{"formula": "hollandite-type manganese dioxide", "xc": "HSE06", "largest local moment [Bohr magnetons]": 2.58, "μ_0M_s [T]": 0.00, "energy gain of the FM state over the most stable alternative spin configuration [meV per magnetic atom]": -24, "measured": "MnO2 (rutile, P42/mnm): ordered moment 2.34 μB (for Mn, neutron scattering)"}
{"formula": "monoclinic Bi₂FeO₆", "sg": "C2/c", "xc": "r2SCAN", "magnetization M [μB/atom]": 0.00}